CoRhPtW in Ama2, no. 40, (1+1) SL by SevenNet-0 (machine-learned potential) => formation energy -0.27 eV per atom
WTaHf2Si2 in Pmn21, no. 31, (2+2) SL by AM05 => formation energy -0.76 eV per atom
rutile RuO2 by r2SCAN => formation energy -1.22 eV per atom [measured: formation enthalpy = -72.8 kcal/mol (298 K)]
InAlPt in P4/nmm, no. 129, (1+1) SL by r2SCAN => formation energy -0.78 eV per atom
CuFe3Sb4Te4 in Pm, no. 6 by HSE06 (remark: not the ground state; doubtful: it includes the strain energy of another functional's geometry) => formation energy -0.02 eV per atom
Al4PtNi in P4/mmm, no. 123, (1+1) SL by SCAN (remark: doubtful: it includes the strain energy of another functional's geometry) => formation energy -0.83 eV per atom
Sn2Ca3Sr3O in P-3m1, no. 164, (2+2) SL by optB86b-vdW (remark: doubtful: it includes the strain energy of another functional's geometry) => formation energy -1.12 eV per atom
CdSSe2 in C2/m, no. 12 by PBEsol => formation energy -0.08 eV per atom
SrMg2Au in Cmcm by BEEF-vdW (remark: doubtful: it includes the strain energy of another functional's geometry) => formation energy -0.45 eV per atom
LaYNi2Au in Amm2, 1 + 1 superlattice by PET-OMat-S (machine-learned potential) => formation energy -0.58 eV per atom
Ti3GeN in Cmcm by PBEsol => formation energy -1.29 eV per atom
PtSiGe in P4/nmm, no. 129, (1+1) SL by PBEsol => formation energy -0.43 eV per atom
Y6AsPTe4 in P21/m, no. 11, (2+2) SL by MS-PBEl (remark: doubtful: it includes the strain energy of another functional's geometry) => formation energy -1.52 eV per atom
Nb5RuSiGe in P-4m2, 2 + 2 superlattice by MACE-MPA-0 (machine-learned potential) => formation energy -0.36 eV per atom
SnCu2MgSe2S2 in P2, no. 3, (1+1) SL by MACE-MPA-0 (machine-learned potential) => formation energy -0.56 eV per atom
AlGaS2Te in Imm2, 1 + 1 superlattice by PET-OMat-S (machine-learned potential) => formation energy -0.73 eV per atom
YSiGe in P6/mmm, 2 + 2 superlattice by mBEEF (remark: doubtful: it includes the strain energy of another functional's geometry) => formation energy -0.45 eV per atom
NbTaY2O8 in I-4, no. 82, (1+1) SL by LDA (remark: doubtful: it includes the strain energy of another functional's geometry) => formation energy -3.68 eV per atom
CaF2-type Al2Pt by SCAN (remark: doubtful: it includes the strain energy of another functional's geometry) => formation energy -1.17 eV per atom [measured: formation enthalpy = -252 kJ/mol (quoted from the de Boer and Pretorius compilations)]
SnGaLa6Mg4 in Cmmm, no. 65, (2+2) SL by SOGGA (remark: doubtful: it includes the strain energy of another functional's geometry) => formation energy -0.30 eV per atom
Ga4In2AuCuLa2 in Pmm2, no. 25, (2+2) SL by PET-MAD-S 1.6 (machine-learned potential) => formation energy -0.62 eV per atom
PtNiFe2V in P2/m, no. 10, (1+1) SL by PBEsol (remark: doubtful) => formation energy -0.18 eV per atom
NiTlCsSe2 in Imm2, no. 44 by r2SCAN-L (remark: doubtful: it includes the strain energy of another functional's geometry) => formation energy -0.64 eV per atom
FeTa3 in Cmcm, no. 63 by OFR2 (remark: doubtful: it includes the strain energy of another functional's geometry) => formation energy 0.03 eV per atom
MoNbS4 in R3m, no. 160, (2+2) SL by r2SCAN+D3(BJ) => formation energy -1.16 eV per atom
Co4FeW in F-43m, no. 216 by PBEsol => formation energy 0.04 eV per atom
AuLa2LiO2Te2 in P-4m2, no. 115 by r2SCAN => formation energy -2.32 eV per atom
Sr2OTe in P4/nmm, no. 129 by r2SCAN (remark: doubtful: two programs disagree under PBEsol) => formation energy -2.52 eV per atom
Pd2Zr2Hf2AgMg in P4mm, no. 99, (1+1) SL by PBEsol => formation energy -0.41 eV per atom
AuAgSr2Ba2O4F2 in C2/m, no. 12, (4+4) SL by rev-vdW-DF2 (remark: doubtful: it includes the strain energy of another functional's geometry) => formation energy -2.48 eV per atom
TaRuGe in Pnma by PBEsol => formation energy -0.40 eV per atom
MnRb2Br4 in I4/mmm, no. 139 by LDA (remark: not the ground state) => formation energy -1.66 eV per atom